First-principles data

We ran PET-MAD-S 1.6 (machine-learned potential) on ordered AlP$_{0.5}$Sb$_{0.5}$ (space group P3m1, #156) and found that its formation energy from the elements is -0.39 eV/atom. We ran PBE0@PBE on WMo3Se2Te6 (space group P-6m2) (+3.38% shear strain between [11-20] and [1-100]) and found that its calculated VBM–CBM gap is 1.43 eV. When anti-NiAs-type niobium nitride (uniaxially strained by +1% along [0001]) is calculated with PBEsol, the frequency of the lowest Γ-point optical mode (negative values denote imaginary frequencies) is 178.8 1/cm. We ran PBEsol on Ti$_4$Ir$_7$Co (space group C2/m, #12) and found that its electronic DOS in a window of about ±0.4 eV centered on the Fermi energy is 1.233 states/eV per atom. We ran PBEsol on WMo$_2$CrN$_4$ (space group P3m1, #156) (uniaxially strained by -4.5% along [0001]) and found that its volume per atom is 9.2 A^3/atom. We ran BLYP on Sr$_2$Ti$_2$Sb$_2$OF$_2$ (space group I4/mmm, #139) and found that its calculated VBM–CBM gap is 0.00 eV. We ran PBE+D3(BJ) on Zn$_2$SbBr (space group R3m, #160) and found that its density is 4.818 g cm⁻³, its ⟨d$_{NN}$⟩ is 2.601 Å, its length of lattice vector a is 4.403 Å, its lattice parameter c is 20.47 Å and its average distance from the Sb site to its 4 nearest neighbors is 2.552 Å. We ran SevenNet-0 (machine-learned potential) on Sc$_6$InN$_7$ (space group C2/m, #12) (remark: without LO-TO splitting) and found that its top zone-centre optical mode is 617 1/cm. We ran PBE on Nb$_2$CTi (space group R-3m, #166) and found that its volume per atom is 15.2 A^3/atom. When GeBiSbS$_4$ (space group R3m, #160) is calculated with r²SCAN+rVV10, the calculated direct band gap is 0.294 eV. We ran PET-MAD-S 1.6 (machine-learned potential) on ordered In$_{0.5}$Ga$_{0.5}$S (space group P4/mmm, #123) and found that its frequency of the lowest Γ-point optical mode (negative values denote imaginary frequencies) is -61.60 1/cm. As measured, unstrained ScAlO3 (Pnma) has a volume of 9.30 Å³/atom (283 K, diffraction). When ScAlO$_3$ (scandium aluminate) (space group Cm, #8) (uniaxially strained by -0.8% along [100]) is calculated with rigid-ion Morse (force field), the volume per atom is 10.6 A^3/atom. When Ba3SrO2I4 (space group Cm) (-1.2% uniaxial strain along [010]) is calculated with HSE06@PBE, the calculated direct band gap is 4.466 eV. When Ca2AsCl (space group P3m1) (+1.5% biaxial strain in the (0001) plane) is calculated with LDA, the average high-frequency dielectric constant is 5.210. When AlInO$_3$ (space group R3c, #161) (at 10 GPa) is calculated with MACE-MPA-0 (machine-learned potential), the volume per atom is 10.0 A^3/atom. We ran PBE on Al$_4$N$_3$F$_3$ (space group C2, #5) (ε$_{biax}$ = +2% in the (001) plane) and found that its volume per atom is 10.3 A^3/atom.